Q: What does DFT-PBE give for wurtzite Si₀.₅Ge₀.₅ (P6₃mc)?
A: The elastic stiffness constant C33 is 180.5 GPa, the elastic stiffness constant C44 is 44.77 GPa, the ν (Hill average) is 0.198, the H_V (empirical estimate) is 8.453 GPa, the polycrystalline longitudinal sound velocity is 6.240 km s⁻¹ and the polycrystalline transverse sound velocity is 3.828 km s⁻¹.

Experimentally, Se (P3221) has a C33 of 74.1 GPa, a C44 of 18.3 GPa (at room temperature, on a single crystal), a Poisson's ratio of 0.27, a longitudinal speed of sound of 3350 m/s (293 K) and a Debye temperature of 150 K (hexagonal, low-temperature value). Experimentally, Se (amorphous) has a transverse speed of sound of 0.96 km/s (290 K).
Task: estimate the revPBE+D3(BJ) result for trigonal Se.
Answer: elastic stiffness constant C33 109.6 GPa, elastic stiffness constant C44 50.55 GPa, ν (Hill average) 0.196, polycrystalline longitudinal sound velocity 3.530 km s⁻¹, polycrystalline transverse sound velocity 2.170 km s⁻¹ and Debye temperature derived from elastic moduli 249.9 K

Task: estimate the DFT-PBEsol result for trigonal ordered Cs₀.₅Rb₀.₅Cl (P3̄m1).
Answer: elastic stiffness constant C33 30.25 GPa and elastic stiffness constant C44 9.96 GPa

Q: What does DFT-PBEsol give for trigonal ordered In₀.₅Ga₀.₅P (P3m1)?
A: The elastic stiffness constant C33 is 159.0 GPa, the elastic stiffness constant C44 is 32.38 GPa, the ν (Hill average) is 0.273, the H_V (empirical estimate) is 5.923 GPa, the polycrystalline longitudinal sound velocity is 5.275 km s⁻¹ and the polycrystalline transverse sound velocity is 2.950 km s⁻¹.

Task: estimate the PBEsol+D3(BJ) result for tetragonal B₂SbAs (P4̄m2).
Answer: elastic stiffness constant C33 240.8 GPa, elastic stiffness constant C44 126.3 GPa, ν (Hill average) 0.171, H_V (empirical estimate) 16.11 GPa, polycrystalline longitudinal sound velocity 6.722 km s⁻¹ and polycrystalline transverse sound velocity 4.233 km s⁻¹

Q: What does r2SCAN+rVV10 give for rhombohedral PbMgO₃ (R3c)?
A: The elastic stiffness constant C33 is 200.8 GPa, the elastic stiffness constant C44 is 75.20 GPa, the ν (Hill average) is 0.272, the polycrystalline longitudinal sound velocity is 5.520 km s⁻¹, the polycrystalline transverse sound velocity is 3.089 km s⁻¹ and the Debye temperature derived from elastic moduli is 447.9 K.

Task: estimate the rVV10 result for rhombohedral WS₂.
Answer: elastic stiffness constant C33 52.77 GPa and elastic stiffness constant C44 14.47 GPa

Q: What does DFT (LDA) give for tetragonal Hf₂ZrBa₃O₉ (P4/mmm)?
A: The elastic stiffness constant C33 is 370.7 GPa, the elastic stiffness constant C44 is 93.89 GPa, the ν (Hill average) is 0.248, the polycrystalline longitudinal sound velocity is 6.467 km s⁻¹, the polycrystalline transverse sound velocity is 3.742 km s⁻¹ and the Debye temperature derived from elastic moduli is 512.2 K.

Q: What does DFT-PBEsol give for rhombohedral HfCdO₃ (R3c)?
A: The elastic stiffness constant C33 is 219.9 GPa, the elastic stiffness constant C44 is 79.04 GPa, the ν (Hill average) is 0.321, the polycrystalline longitudinal sound velocity is 5.635 km s⁻¹, the polycrystalline transverse sound velocity is 2.895 km s⁻¹ and the Debye temperature derived from elastic moduli is 414.2 K.

Q: What does DFT-PBE give for B4 MgSe?
A: The elastic stiffness constant C33 is 69.27 GPa, the elastic stiffness constant C44 is 14.69 GPa, the ν (Hill average) is 0.343, the polycrystalline longitudinal sound velocity is 4.568 km s⁻¹, the polycrystalline transverse sound velocity is 2.233 km s⁻¹ and the Debye temperature derived from elastic moduli is 249.2 K.

Q: What does DFT (LDA) give for tetragonal ordered W₀.₇₅Mo₀.₂₅O₃ (P4/mmm)?
A: The elastic stiffness constant C33 is 661.7 GPa and the elastic stiffness constant C44 is 67.39 GPa.

In experiments on MgGeO3 (R-3), the longitudinal speed of sound is 7.97 km/s (ilmenite structure, polycrystal) and the transverse speed of sound is 4.21 km/s (ilmenite structure, polycrystal).
Task: estimate the r2SCAN+D3(BJ) result for ilmenite-type MgGeO3 (R-3).
Answer: elastic stiffness constant C33 320.1 GPa, elastic stiffness constant C44 95.73 GPa, ν (Hill average) 0.259, polycrystalline longitudinal sound velocity 8.245 km s⁻¹, polycrystalline transverse sound velocity 4.702 km s⁻¹ and Debye temperature derived from elastic moduli 732.0 K

Task: estimate the DFT-PBE result for trigonal ordered CuIn₀.₅Ga₀.₅O₂ (P3̄m1).
Answer: elastic stiffness constant C33 368.4 GPa, elastic stiffness constant C44 23.11 GPa, ν (Hill average) 0.356, polycrystalline longitudinal sound velocity 5.533 km s⁻¹, polycrystalline transverse sound velocity 2.619 km s⁻¹ and Debye temperature derived from elastic moduli 374.5 K

Q: What does DFT-PBE give for tetragonal ordered AgAl₀.₅Ga₀.₅Te₂ (I4̄)?
A: The elastic stiffness constant C33 is 53.72 GPa and the elastic stiffness constant C44 is 22.53 GPa.

Q: What does GFN1-xTB (tight binding) give for 3R-WSe₂ (R3m) (remark: doubtful: it relaxed to a cell whose proportions differ from the given one's by over 8%)?
A: The elastic stiffness constant C33 is 68.55 GPa and the elastic stiffness constant C44 is 17.98 GPa.

Task: estimate the DFT-PBEsol result for hexagonal MoB₂ (P6₃/mmc).
Answer: elastic stiffness constant C33 703.4 GPa and elastic stiffness constant C44 234.1 GPa